{"formula": "In3Al2P2As3", "sg": "Cm, no. 8", "case": "neutral point defect v_As (site 2 of 3), vs. pure elements, 30 atoms/cell", "xc": "r2SCAN", "remark": "doubtful", "formation energy [eV]": 4.2}
{"formula": "Sc4AlN5", "sg": "C2/m", "case": "(100) surface, 9.0 Å film", "xc": "SevenNet-0 (machine-learned potential)", "surface energy [J/m2]": 2.9}
{"formula": "ZrWSi", "sg": "P-62m, no. 189", "xc": "r2SCAN", "formation energy [eV/atom]": -0.6}
{"formula": "theta-Al2O3", "sg": "C2/m", "xc": "SevenNet-l3i5 (machine-learned potential)", "volume [Å³/atom]": 10, "lab value": "volume 9.37 Å³/atom (diffraction)"}
{"formula": "hexagonal MnCoGe(11-20) surface", "case": "4.1 Å thick film", "xc": "PBE", "surface energy [J/m2]": 1.5}
{"formula": "RhCo(11-20) surface", "sg": "R-3m, no. 166", "case": "9.1 Å thick film", "xc": "PBEsol", "work function [eV]": 4.6}
{"formula": "ordered Ge0.5Si0.5O2", "sg": "Cmmm, no. 65", "case": "neutral point defect v_Ge, calculated in a cell of 24 atoms", "xc": "AM05", "remark": "doubtful: the moment doesn't fit the electron count, so bands are partly filled on this k-mesh", "net spin moment of the cell [μB]": 3.098, "largest spin moment on one atom [μB]": 0.608}
{"formula": "beta-Nb2N(10-10) surface", "case": "18.2 Å thick film", "xc": "r2SCAN", "remark": "doubtful: it includes the strain energy of another functional's geometry", "surface energy [J/m2]": 2.9}